HSE06+D3 predicts that ordered CdTe0.75Se0.25 (space group Pmm2) has a calculated energy band gap of 1.48 eV.
PBEsol predicts that Ba7RhTa16O48 (space group P-31m) has a calculated energy band gap of 0.31 eV.
r2SCANh predicts that SrMg40Zn7N32 (space group Imm2) has a calculated energy band gap of 1.88 eV.
evGW0 gives ordered In0.5Al0.5P (space group P-4m2) a calculated energy band gap of 2.53 eV. Experimentally, In0.5Al0.5P (zincblende random alloy, F-43m) has a smallest direct gap of 2.6 eV (film, low-temperature optical absorption).
an optimally tuned hybrid with spin-orbit coupling predicts that Cu2AlBSe4 (space group I-4) has a calculated energy band gap of 2.80 eV.
HSE06 predicts that YAlSe3 (space group Pm) has a calculated energy band gap of 2.49 eV.
HSE06 predicts that SrYBiSe4 (space group P2/m) has a calculated energy band gap of 1.85 eV.
G0W0 with spin-orbit coupling gives AgInTe2 (space group P-4m2) a calculated energy band gap of 0.47 eV. Experimentally, AgInTe2 (I-42d) has a band gap of 1.0 eV (bulk).